Simulation summary

r²SCAN gives Zr4CN (I-4m2, no. 119) a density of 6.383 g/cc, an average nearest-neighbor distance of 2.269 Å, a lattice parameter along the a axis of 4.578 Å, a c-axis length of 9.704 Å and a mean Zr-site bond distance (CN = 3) of 2.286 Å.

PBEsol predicts that Ru2Ag2Co (R3m, no. 160) (parallel (FM) spin order) has a near-Fermi-level density of states (DOS, window half-width ≈ 0.4 eV) of 0.951 states/eV per atom, a spin polarisation in the vicinity of the Fermi level of -18.89 % and a max. atomic spin moment m_s of 1.503 μ_B.

rVV10 gives C16H22Se8 (P-1, no. 2) a lowest zone-centre optic mode frequency (negative when imaginary) of 29.88 cm-1.

rMS-RPBEl predicts that HfFeAl5 (P4/mmm) (-1.2% biaxial strain in the (110) plane) (remark: doubtful: the average over energy may be far from the value at the Fermi level itself, and can even change the other way) has a near-Fermi-level density of states (DOS, window half-width ≈ 0.2 eV) of 0.393 states/eV per atom.

r2SCAN+D3(BJ) predicts that C17H22B10 (P-1) (at 4 GPa) (remark: doubtful) has a directional harmonic mean hole mass ⟨1/m_h*⟩⁻¹ of 2.624 m0.

r²SCAN predicts that ScPd2Pb (Fm-3m) has an atomic volume of 18 Å³/atom.

r2SCAN+D3(BJ) gives CO2 (P42/mnm) (remark: without LO-TO splitting) a highest phonon wavenumber at q = 0 (without LO–TO splitting) of 2371 cm-1. Experimentally, CO2 (alpha-CO2 (cubic), Pa-3) has a highest zone-centre phonon of 2344 cm⁻¹ (film, 65 K, infrared transmission spectroscopy).

r²SCAN predicts that vanadium (Im-3m, no. 229) (biaxially strained by +1% in the (111) plane) has a near-Fermi-level density of states (DOS, window half-width ≈ 0.2 eV) of 1.680 states/eV per atom, a Fermi-surface average of v_F of 4.116 10⁵ m/s, an E(ε) − E(0) of 0.335 meV atom⁻¹ and an average in-plane normal stress (+ tensile, − compressive) of 0.227 GPa.

r²SCAN predicts that CsMnVF6 (P-31c, no. 163) has a max. atomic spin moment m_s of 4.602 μ_B and an energy relative to the P312 ordering of -0.121 meV atom⁻¹.

PBEsol gives tetragonal scheelite BiVO4 (I41/a) (+1.6% biaxial strain in the (001) plane) a directional harmonic mean hole mass ⟨1/m_h*⟩⁻¹ of 1.116 m0, an E(ε) − E(0) of 4.267 meV atom⁻¹ and an average in-plane normal stress (+ tensile, − compressive) of 3.321 GPa.

AM05 predicts that Pb3HgS4 (P1, no. 1) (remark: doubtful: it includes the strain energy of another functional's geometry) has a ΔH_f of -0.4 eV/atom.

rVV10 gives C5H4N2O2 (P2_1/m, no. 11) (remark: without LO-TO splitting) a highest phonon wavenumber at q = 0 (without LO–TO splitting) of 3166 cm-1.